DFT results

formula & symmetry & system & theory & result & lab value \\
\hline
hexagonal BLaPt$_4$ & P6/mmm & - & r2SCAN, Reuss's bound at 300 K & Reuss bulk modulus K$_R$ at 300 K (r2SCAN) 181.9 GPa & - \\
ScWSi & Pnma & - & r2SCAN & G 101 GPa; Young's modulus E 251 GPa & - \\
monoclinic N$_2$SiSr & P2$_1$/c & (100) face & the study of adsorption in HSE06+D4 (starting from r2SCAN's structures) & HSE06-D4 E$_{ad}$ of O 1.36 eV; HSE06-D4 E$_{ad}$ of S -0.69 eV; HSE06-D4 adsorption energy of O relative to that of S 2.056 eV & - \\
tetragonal AsZr$_3$ & P4$_2$/n & (130) face & r2SCAN & electron work function 3.47 eV & - \\
Zn5Se4S & R3m & - & HSE06 & calculated min. direct gap 2.46 eV & ZnS0.2Se0.8 (P63mc): band gap 2.84 eV (nanostructure, UV-vis absorption edge) \\
monoclinic Mn$_3$O$_8$P$_2$ & P2$_1$/c & - & r2SCAN+rVV10 & density ρ 3.77 g cm⁻³; decomposition energy (negative if stable) -14 meV per atom; E$_{coh}$ 5.44 eV atom⁻¹ & Mn3O8P2 (phase not stated): density 3.798 g/cm³ (X-ray cell) \\
monoclinic Fe$_5$Li$_4$O$_{12}$Ti$_2$ & P2$_1$ & - & r2SCAN+U & density ρ 4.44 g cm⁻³; decomposition energy (negative if stable) 56 meV per atom & - \\
tetragonal ordered Mg$_{0.5}$Hg$_{0.5}$Te & P$\bar{4}$m2 & - & HSE06 & calculated E$_g$ 1.41 eV & - \\
MgHgS2 & I-42d & - & r2SCAN+rVV10 & density ρ 5.01 g cm⁻³; decomposition energy (negative if stable) 55 meV per atom; E$_{coh}$ 3.09 eV atom⁻¹ & - \\
orthorhombic AlCuS$_4$Sn & Imma & - & r2SCAN+rVV10 & calculated E$_g$ 0.86 eV & - \\
trigonal Sb$_2$SnTe$_3$ & P3m1 & - & r2SCAN+rVV10 & B$_0$ 36 GPa & - \\
orthorhombic N$_4$WZn$_3$ & Pmn2$_1$ & - & r2SCAN+rVV10 & effective mass of electrons 1.09 m_0 & - \\